Computed values

| formula | symmetry | case | functional | remark | formation enthalpy [eV atom⁻¹] | lab value |
|---|---|---|---|---|---|---|
| Al5PAsSb3 | R3m, #160 | - | HSE | - | -0.4 | - |
| GaAsTe2 | R-3m, #166 | - | r²SCAN | - | 0.0 | - |
| Ti2MoAl | P4/mmm, #123 | - | HSE | doubtful: it includes the strain energy of another functional's geometry | -0.4 | - |
| Ti2SiPTe2 | P-4m2 | - | rVV10 | - | -0.6 | - |
| MgScZr2C | P4/mmm | - | AM05 | - | -0.3 | - |
| ferroelectric LiNbO3 | R3c | - | r²SCAN | - | -2.9 | formation enthalpy -1342 kJ/mol (rhombohedral, powder, 298 K, oxide melt solution calorimetry with thermochemical cycle) |
| KRhO2 | R3m, #160 | - | r²SCAN | - | -1.3 | - |
| TaSb2N3 | P4/mmm | - | MS1 | - | 0.7 | - |
| MoNi2Ga | P4/mmm | - | BLYP | - | -0.1 | - |
| LaLuIr4B4N2 | Cmmm, #65 | - | GGA-PBEsol | - | -0.9 | - |
| PdSnS3 | C2/m, #12 | - | revTPSS | doubtful: it includes the strain energy of another functional's geometry | -0.3 | - |
| NbSn2S2Se4 | P3m1, #156 | - | r²SCAN+rVV10 | - | -0.6 | - |
| AuZn | I41/amd | - | HSE | doubtful: it includes the strain energy of another functional's geometry | -0.3 | AuZn (Pm-3m): formation enthalpy -46.1 kJ/mol (298 K) |
| MgFe2O3 | C2/m, #12 | - | optPBE-vdW | not the ground state; doubtful: it includes the strain energy of another functional's geometry | -1.7 | - |
| Ca2Mg2AsTe2Cl | Imm2, #44 | - | PET-MAD-S 1.6 (machine-learned potential) | - | -1.5 | - |
| MgAgBr3 | R-3, #148 | - | r²SCAN | - | -1.3 | - |
| ZnCdAl2As2O2 | P2_1, #4 | - | optPBE-vdW | - | -1.1 | - |
| ZrTa5Pt2 | P-4m2, #115 | - | GGA-PBEsol | - | -0.5 | - |
| IrIn2 | P4/mmm, #123 | - | optB88-vdW | doubtful: it includes the strain energy of another functional's geometry | 0.0 | - |
| Sb4Se4ICl3 | Cm, #8 | - | HSE06+D3(BJ) | - | -0.5 | - |
| AuGeP2 | I-42d, #122 | - | vdW-DF3-opt2 | - | 0.0 | - |
| ScPdP | P-62m, #189 | - | HSE | - | -1.4 | - |
| Bi2H2ClI3 | P3m1, #156 | - | DFT-LDA | - | -0.5 | - |
| InAl3NSb3 | R3m | - | GGA-PBEsol | - | -0.1 | - |
| PdRhIn2 | P4/mmm | - | vdW-DF-cx | - | -0.4 | - |
| TaTiVN3 | P-6, #174 | - | RPA@r²SCAN | - | -1.2 | - |
| TiZrMo2Si2 | I4mm, #107 | - | MACE-MPA-0 (machine-learned potential) | - | -0.6 | - |
| CsLaTe2O8 | P-3m1 | - | r²SCAN | - | -1.7 | - |
| PbGeTeO6 | P312 | - | DFT-LDA | doubtful: it includes the strain energy of another functional's geometry | -1.7 | - |
| SrHg2Ga2 | I4/mmm, #139 | - | MACE-MPA-0 (machine-learned potential) | - | -0.3 | - |
| In4NPSb2 | I-4, #82 | - | GGA-PBEsol | - | 0.0 | - |
| NaCuAl2O4 | R-3m | 1 + 1 superlattice | LAK | - | -2.5 | - |